Computed values

DFT (r2SCAN) run on SnCu₅ in R32, lattice parameters set to Cu₅Ge values finished: resistivity from phonons at 300 K (in the basal plane) = 5.304 μΩ cm, resistivity from phonons at 300 K (along c) = 5.402 μΩ cm, electron-phonon coupling constant λ = 0.239, electrons' mean free path at 300 K = 21.31 nm [experiment: unstrained SnCu5 (phase not stated): resistivity = 27.5 μΩ cm (298 K)]
DFT (PBEsol) run on rock salt ZrN in Fm3̄m, uniaxial [111] strain of -1.5% finished: resistivity from phonons at 300 K (in the basal plane) = 11.11 μΩ cm, resistivity from phonons at 300 K (along c) = 10.97 μΩ cm, electron-phonon coupling constant λ = 0.677, electrons' mean free path at 300 K = 6.231 nm [experiment: unstrained ZrN (Fm-3m): electron–phonon coupling constant = 0.6266 (by McMillan's formula); unstrained ZrN (fcc, Fm-3m): resistivity = 21 μΩ cm; unstrained ZrN (rock-salt, Fm-3m): resistivity = 13.6 μΩ cm (bulk, approximate)]
DFT (r2SCAN) run on Ni₃RuSi₈ in Pm3̄m, ε_biax = +0.8% in the (001) plane finished: resistivity from phonons at 300 K (in the basal plane) = 14.79 μΩ cm, resistivity from phonons at 300 K (along c) = 16.36 μΩ cm, electron-phonon coupling constant λ = 0.285, electrons' mean free path at 300 K = 13.87 nm
DFT (r2SCAN) run on ZrLaSi₃ in P6₃/mmc finished: resistivity from phonons at 300 K (in the basal plane) = 23.77 μΩ cm, resistivity from phonons at 300 K (along c) = 26.39 μΩ cm, electron-phonon coupling constant λ = 0.227, electrons' mean free path at 300 K = 12.68 nm
DFT (r2SCAN) run on W₃MoTa in I4mm finished: resistivity from phonons at 300 K (in the basal plane) = 4.221 μΩ cm, resistivity from phonons at 300 K (along c) = 4.988 μΩ cm, electron-phonon coupling constant λ = 0.149, electrons' mean free path at 300 K = 30.43 nm
DFT (r2SCAN) run on Pt₆CaB₂ in P6/mmm finished: resistivity from phonons at 300 K (in the basal plane) = 8.470 μΩ cm, resistivity from phonons at 300 K (along c) = 6.872 μΩ cm, electron-phonon coupling constant λ = 0.202, electrons' mean free path at 300 K = 19.20 nm
DFT (r2SCAN) run on AuRu₂Y₃ in P4/mmm finished: resistivity from phonons at 300 K (in the basal plane) = 14.72 μΩ cm, resistivity from phonons at 300 K (along c) = 6.514 μΩ cm, electron-phonon coupling constant λ = 0.201, electrons' mean free path at 300 K = 14.84 nm
DFT (r2SCAN) run on Ag₃Pt₅ in R3̄m, lattice parameters set to Pt₅Pd₃ values finished: resistivity from phonons at 300 K (in the basal plane) = 6.117 μΩ cm, resistivity from phonons at 300 K (along c) = 7.930 μΩ cm, electron-phonon coupling constant λ = 0.229, electrons' mean free path at 300 K = 13.60 nm
DFT (r2SCAN) run on Ba₂Zn₂SiAl in P6̄m2 finished: resistivity from phonons at 300 K (in the basal plane) = 42.29 μΩ cm, resistivity from phonons at 300 K (along c) = 974.5 μΩ cm, electron-phonon coupling constant λ = 0.497, electrons' mean free path at 300 K = 4.233 nm
DFT (r2SCAN) run on TiNb2WN4 in P3m1 (remark: doubtful) finished: resistivity from phonons at 300 K (in the basal plane) = 53.05 μΩ cm, resistivity from phonons at 300 K (along c) = 763.4 μΩ cm, electron-phonon coupling constant λ = 0.404, electrons' mean free path at 300 K = 6.546 nm
DFT (r2SCAN) run on TiPtAl2 in P4/mmm finished: resistivity from phonons at 300 K (in the basal plane) = 24.08 μΩ cm, resistivity from phonons at 300 K (along c) = 18.72 μΩ cm, electron-phonon coupling constant λ = 0.307, electrons' mean free path at 300 K = 13.95 nm
DFT (r2SCAN) run on W₅Ta₂Ti in I4/mmm finished: resistivity from phonons at 300 K (in the basal plane) = 9.698 μΩ cm, resistivity from phonons at 300 K (along c) = 9.316 μΩ cm, electron-phonon coupling constant λ = 0.474, electrons' mean free path at 300 K = 8.115 nm
DFT (PBEsol) run on AuYSi in P6̄2m (remark: doubtful) finished: resistivity from phonons at 300 K (in the basal plane) = 156.2 μΩ cm, resistivity from phonons at 300 K (along c) = 55.02 μΩ cm, electron-phonon coupling constant λ = 0.228, electrons' mean free path at 300 K = 6.710 nm
DFT (r2SCAN) run on GaMoSb in I4mm (remark: doubtful) finished: resistivity from phonons at 300 K (in the basal plane) = 46.60 μΩ cm, resistivity from phonons at 300 K (along c) = 42.54 μΩ cm, electron-phonon coupling constant λ = 0.097, electrons' mean free path at 300 K = 20.51 nm
DFT (r2SCAN) run on ZnCa₂SrBa in P4/mmm finished: resistivity from phonons at 300 K (in the basal plane) = 86.05 μΩ cm, resistivity from phonons at 300 K (along c) = 86.10 μΩ cm, electron-phonon coupling constant λ = 0.474, electrons' mean free path at 300 K = 3.199 nm
DFT (PBEsol) run on InZnAu₄La in I4̄m2, lattice parameters set to SrAu₄ZnIn values finished: resistivity from phonons at 300 K (in the basal plane) = 23.77 μΩ cm, resistivity from phonons at 300 K (along c) = 28.56 μΩ cm, electron-phonon coupling constant λ = 0.487, electrons' mean free path at 300 K = 6.464 nm
DFT (r2SCAN) run on Ta2GaC in R-3m finished: resistivity from phonons at 300 K (in the basal plane) = 30.53 μΩ cm, resistivity from phonons at 300 K (along c) = 35.70 μΩ cm, electron-phonon coupling constant λ = 0.851, electrons' mean free path at 300 K = 3.853 nm
DFT (r2SCAN) run on PtRhMo in I4mm (remark: doubtful) finished: resistivity from phonons at 300 K (in the basal plane) = 8.778 μΩ cm, resistivity from phonons at 300 K (along c) = 27.28 μΩ cm, electron-phonon coupling constant λ = 0.467, electrons' mean free path at 300 K = 7.503 nm
DFT (r2SCAN) run on Ni₂V₂GeSi in P4mm finished: resistivity from phonons at 300 K (in the basal plane) = 51.27 μΩ cm, resistivity from phonons at 300 K (along c) = 20.52 μΩ cm, electron-phonon coupling constant λ = 0.324, electrons' mean free path at 300 K = 3.390 nm
DFT (r2SCAN) run on MgLaZn2In in I-4m2 finished: resistivity from phonons at 300 K (in the basal plane) = 21.83 μΩ cm, resistivity from phonons at 300 K (along c) = 22.28 μΩ cm, electron-phonon coupling constant λ = 0.363, electrons' mean free path at 300 K = 8.005 nm
DFT (r2SCAN) run on Ir₆TaZr in P4/mmm finished: resistivity from phonons at 300 K (in the basal plane) = 9.612 μΩ cm, resistivity from phonons at 300 K (along c) = 9.267 μΩ cm, electron-phonon coupling constant λ = 0.261, electrons' mean free path at 300 K = 13.78 nm
DFT (PBEsol) run on RuHf₂Zr in P4mm, lattice parameters set to ZrTa₂Ru values finished: resistivity from phonons at 300 K (in the basal plane) = 23.69 μΩ cm, resistivity from phonons at 300 K (along c) = 37.92 μΩ cm, electron-phonon coupling constant λ = 0.759, electrons' mean free path at 300 K = 3.123 nm
DFT (r2SCAN) run on Cu₄Zr₃Si₂ in P6̄2m (remark: doubtful) finished: resistivity from phonons at 300 K (in the basal plane) = 81.90 μΩ cm, resistivity from phonons at 300 K (along c) = 66.56 μΩ cm, electron-phonon coupling constant λ = 0.321, electrons' mean free path at 300 K = 4.840 nm
DFT (r2SCAN) run on Zr₄GeSi in I422 finished: resistivity from phonons at 300 K (in the basal plane) = 33.12 μΩ cm, resistivity from phonons at 300 K (along c) = 12.61 μΩ cm, electron-phonon coupling constant λ = 0.244, electrons' mean free path at 300 K = 9.235 nm